Computed values

Q: What does r2SCAN+rVV10 give for B2K3O12Ta3 [P-62m]?
A: The V/N is 13.0 Å3/atom.
Experiment gives B2K3O12Ta3 (P-62m) a volume of 13.02 Å³/atom (diffraction).

Q: What does r2SCAN linear response give for NiO2Pt [R-3m] (transition: Curie)?
A: The linear-response Curie–Weiss temperature ΘCW is 496 K, the magnon bandwidth from linear-response theory is 346 meV and the Dsw (linear response) is 709 meV Å².

Q: What does r2SCAN meta-GGA give for Sm2Rh2In [P4/mbm]?
A: The V/N is 21.9 Å3/atom.

Q: What does r2SCAN+rVV10 give for FLiMo2S4 [P-3m1]?
A: The enthalpy of formation is -1.51 eV atom⁻¹.

Task: estimate the r2SCAN+U result for Li2O3V [Fddd].
Answer: net spin moment 0.00 Bohr magnetons per atom

Q: What does r2SCAN+rVV10 give for F5RbTa [C2/c]?
A: The computed minimum direct band gap is 1.17 eV.

Q: What does r2SCAN+U give for Br2Ca3Fe2O5 [I4/mmm]?
A: The mass per unit volume is 4.06 g/cm^3 and the E_compound − E_competing phases is 11 meV per atom.

Task: estimate the r2SCAN, harmonic result for ErAl3C3 [P63/mmc].
Answer: lowest zone-center optical phonon frequency from r2SCAN (imaginary modes shown as negative) 38 cm^-1, r2SCAN wavenumber of the highest optical mode at Γ excluding the non-analytical term 848 cm^-1, r2SCAN frequency of the softest cell-doubling mode (imaginary shown as negative) -95 cm^-1, frequency of the most unstable phonon mode from r2SCAN (negative, or 0 if all modes are stable) -95 cm^-1 and maximum phonon frequency (r2SCAN) 858 cm^-1